Calculated properties

Crystal, Symmetry, Case, experiment, Method, Remark, Average volume per atom [A^3/atom]
MgScLuO4 (magnesium scandium lutetium oxide), "I4mm, No. 107", -, -, SevenNet-0 (machine-learned potential), -, 11.4
trigonal selenium, -, biaxially strained by +1.6% in the (0001) plane, unstrained Se (P3121): volume 26.10 Å³/atom (diffraction), r2SCAN+D3(BJ), -, 27.3
FeNi2O4, Fd-3m, -, -, PBEsol, doubtful, 9.1
NiSi, Pmmn, at 12 GPa, NiSi (Pnma) at ambient pressure: volume 12.10 Å³/atom (diffraction), MACE-MPA-0 (machine-learned potential), doubtful: it relaxed to a cell whose proportions differ from the given one's by over 8%, 10.9
MoP (molybdenum phosphide), "P63/mmc, No. 194", -, MoP (P-6m2): volume 14.35 Å³/atom (diffraction), PBE, -, 17.8
Ta3Co8Al intermetallic, "C2/m, No. 12", at p = 3 GPa, -, EAM (force field), -, 12.5
Ni3Al5 intermetallic, "P4/mmm, No. 123", biaxially strained by +2% in the (001) plane, -, PBEsol, -, 12.8
GeSi2, Imma, at 3 GPa, -, PBEsol, -, 20.2
CdSn2O5 (cadmium tin oxide), "Cmcm, No. 63", -, -, PET-OMat-S (machine-learned potential), -, 14.7
NbHfEuKO6, "P4/nmm, No. 129", -, -, SevenNet-0 (machine-learned potential), -, 13.8
AgInSb2 (silver indium antimonide), "P-6m2, No. 187", -, -, PBEsol, -, 25.6
NiAg2, I4/mmm, -, -, revPBE, -, 15.8